the (100) Pb3S2Se surface in Imm2, No. 44 (6.5 Å thick film) was studied in PBE, where its mean nearest-neighbour (NN) spacing equals 2.964 Å, its extent of the slab's atomic coordinates along the surface normal equals 4.287 Å and its separation of the closest pair of atoms equals 2.922 Å.

Within rev-vdW-DF2, a nanosheet of manganese iron selenide (MnFeSe2) in P-4m2, No. 115 (2-layer) is found to have a N(E) within ~0.2 eV of E_F of 0.877 states/eV per atom, a spin polarization near E_F of -9.17 % and a largest single-site spin moment (m_max) of 1.502 μ_B.

The point defect Cl(O) in normal spinel magnesium orthotitanate (dopant: Cl, 12.5%) was studied in vdW-DF2, where its net magnetic moment of the simulation cell (spin only) equals 1 μ_B and its largest single-site spin moment (m_max) equals 0.546 μ_B.

The (010) facet of LaAu intermetallic in Cmcm, No. 63 (11.4 Å thick film) was studied in vdW-DF, where its work function equals 2.11 eV.

A nanosheet of copper tin oxide (CuSnO2) in P4mm, No. 99 (3-layer) was studied in PBEsol+D3, where its N(E) within ~0.2 eV of E_F equals 0.339 states/eV per atom.

the (11-20) ordered Mg0.5Zn0.5Se surface in R3m, No. 160 (10.2 Å thick film) was studied in PBEsol, where its surface energy per unit area equals 0.44 J/m².

Zn2Hg2S3Se in Pmm2 was studied in r²SCAN, where its calculated width of the largest electronic gap close to E_F equals 0.641 eV and its calculated E_LUMO − E_HOMO equals 0.641 eV.

Within PBE, a nanosheet of Hf3ZrSe6S2 is found to have an ionization potential (IP) of 5.71 eV.

the (10-10) magnesium sulfide surface in P6_3mc, No. 186 (3.4 Å thick film) was studied in HSE06@PBE, where its calculated energy gap equals 4.61 eV.

Within LDA, the (100) tin antimonide surface in P4/mmm, No. 123 (18.6 Å thick film) (remark: doubtful: it includes the strain energy of another functional's geometry) is found to have a surface energy per unit area of 0.60 J/m².

the (100) ordered Hf0.5Ti0.5O2 surface in I-4m2, No. 119 (7.7 Å thick film) was studied in PBE (remark: doubtful: it includes the strain energy of another functional's geometry), where its surface energy per unit area equals 0.63 J/m².

Within PBE, the point defect Hf(Ta) in tantalum in Im-3m, No. 229 (dopant: Hf, 1.85%) is found to have a N(E) within ~0.4 eV of E_F of 1.348 states/eV per atom.

A nanosheet of tungsten vanadium sulfide (WVS4) in C2/m, No. 12 (1 layer thick) was studied in optB88-vdW (remark: doubtful: it includes the strain energy of another functional's geometry), where its ΔE_f equals -0.97 eV/atom.

Within BLYP, the (001) surface of alpha-ZrSi in Pnma (7.9 Å film) (remark: doubtful: it includes the strain energy of another functional's geometry) is found to have a surface energy per unit area of 1.81 J/m².

Within rev-vdW-DF2, the point defect Be(B) (site 1 of 2) in boron nitride in P-6m2, No. 187 (1 out of 18) is found to have a cell parameter a of 2.526 Å, a unit cell dimension c of 6.451 Å, an average distance from the dopant site to its 3 nearest neighbors of 1.546 Å and a relative change in mean atomic volume of 0.797 %.

RuIrPtNiAl4 in Pmmm, No. 47 was studied in PET-OMat-S (machine-learned potential), where its Voigt–Reuss–Hill shear modulus equals 85.02 GPa, its E_VRH equals 222.1 GPa, its highest Gamma-point phonon wavenumber of the calculated cell equals 426.4 cm⁻¹, its mixing enthalpy with respect to Pmmm RuPt2NiAl4 and Pmmm RuIr2NiAl4 equals 5.629 meV/atom, its polycrystalline Poisson's ratio ν (Hill average) equals 0.306 and its longitudinal sound velocity v_l (polycrystalline) equals 5.483 km/s.

Within LDA, La2PN in P4/mmm, No. 123 (remark: doubtful: it includes the strain energy of another functional's geometry) is found to have a mixing enthalpy with respect to Fm-3m LaN and Fm-3m LaP of 286.1 meV/atom.

The point defect Ba(Sr) in SrCa5 intermetallic in C2/m, No. 12 (1 out of 6) was studied in PBE, where its cell parameter a equals 6.875 Å, its lattice constant b equals 11.94 Å, its unit cell dimension c equals 6.858 Å, its average distance from the dopant site to its 12 nearest neighbors equals 4.009 Å and its relative change in mean atomic volume equals 0.430 %.

The point defect As(Sn) in Au2In3Sn intermetallic in R3m, No. 160 (1 out of 4) was studied in PBE, where its N(E) within ~0.4 eV of E_F equals 0.354 states/eV per atom.

F substituting for O in MgZnO2 in P-4m2 (1 in 16) was studied in PBE, where its calculated width of the largest electronic gap close to E_F equals 1.716 eV and its calculated E_LUMO − E_HOMO equals 0.000 eV. Measurements on Mg0.5Zn0.5O (alloy) find a band gap of 4.5 eV (film, metastable solid solution).

Within LDA (VWN), a sheet of InTe in P-6m2 (2 layers) is found to have an electron effective mass of 0.11 m_e.

CuBiSCl2 in Cmcm, No. 63 was studied in PBE, where its volume per atom equals 22.6 Å^3/atom. As measured, it has a volume of 21.81 Å³/atom (diffraction).

The neutral point defect V(Sc) in O3-NaScO2 in R-3m, No. 166 (28-atom cell, μ_i = μ_i(pure element)) was studied in BLYP (remark: doubtful: it includes the strain energy of another functional's geometry), where its ΔE_f equals 12.54 eV.

Within MACE-MPA-0 (machine-learned potential), HfSn2SiO8 in P-1, No. 2 (remark: doubtful: the cell and its end members may not have kept one structure) is found to have a mixing enthalpy with respect to R-3 Sn3SiO8 and R-3 Hf3SiO8 of 3.134 meV/atom.